We ran r²SCAN on Li2 Rb2 Se4 Zr1 [C222] and found that its G_H is 9.79 GPa, its isotropic Young's modulus in the Voigt–Reuss–Hill (VRH) scheme is 24.64 GPa, its Poisson's ratio from the Hill-averaged bulk and shear moduli is 0.259, its longitudinal sound speed in the polycrystalline material is 2.886 km s⁻¹ and its transverse elastic wave velocity in the polycrystal is 1.647 km s⁻¹.
When HfNb2CrC4 [C2/m] is calculated with r²SCAN, the average nearest-neighbor distance at the 6-coordinate Nb site is 2.230 angstrom.
When C8H8N4O2 [P21/c] (under 1 GPa pressure) is calculated with DD-RSH-CAM, the calculated minimum direct energy gap is 7.428 eV.
When NbS (P63/mmc) is measured, the volume is 15.42 Å³/atom (diffraction). When NiAs-type NbS [P63/mmc] (started as NiAs type) is calculated with PET-MAD-S 1.6 (machine-learned potential), the mean atomic volume is 16 Å³ per atom.
We ran GGA-PBEsol on C1 N1 Nb4 O2 [P4/mmm] and found that its N(E) within ~0.4 eV of E_F is 0.526 states/eV per atom.
We ran PBEsol+DMFT on Co4 Ni4 Pt1 [I4/mmm] (uniaxial strain ε = -2.4% along [100]) and found that its maximum long-time d-shell magnetic moment in the paramagnetic phase is 1.069 μB, its maximum equal-time d-shell moment is 1.697 μB and its quasiparticle mass renormalization is 2.460.
When S6 Se2 Sn3 Ti1 [C2] (-0.8% (100) biaxial strain) is calculated with r²SCAN, the mean atomic volume is 24 Å³ per atom.
When Ac2 I2 Si1 [P-3m1] (ε_biax = +2% in the (0001) plane, all other strains zero) is calculated with rMS-RPBEl, the electron effective mass is 0.39 m_0.
We ran r²SCAN on Sc2GeS4 [C2/m] and found that its mean atomic volume is 22 Å³ per atom.
Experimentally, Pt3 V1 (Pm-3m) has a saturation moment per atom of 0.025 μB (4.2 K, high-field magnetization to 150 kOe). We ran LDA on Pt3 V1 [P63/mmc] (remark: doubtful: the run may have ended in a false, metastable or unconverged electronic or spin state) and found that its magnetic moment per atom is 0.0 μ_B/atom.
We ran GGA-PBEsol on YBO3 [R-3c] and found that its index of refraction at 193 nm is 2.736, its optical constant k at λ = 193 nm is 0.355, its orientationally averaged refractive index in the long-wavelength limit is 1.855 and its extraordinary minus ordinary refractive index is -0.092.
We ran rev-vdW-DF2 on PF3 [Ama2] and found that its electron effective mass is 2.13 m_0.
We ran PBEsol+SOC on Ag1 Cl6 Ni1 Rh1 [P-31m] and found that its highest spin magnetic moment among all atomic sites is 1.400 μB and its maximum magnitude of the site-projected orbital moment is 0.132 μB.
When C9H5N [P-1] (under 1.5 GPa pressure) is calculated with SCC-DFTB+LJ (tight binding), the calculated minimum direct energy gap is 3.617 eV.
When CsRbAgBi [P21/m] is calculated with r²SCAN, the calculated minimum direct energy gap is 1.159 eV.
We ran AM05 on Mg1 Nb1 Rh2 [Fm-3m] (in the MgNbFe2 lattice) and found that its N(E) within ~0.2 eV of E_F is 0.679 states/eV per atom and its ⟨v_F⟩ is 3.333 10⁵ m/s.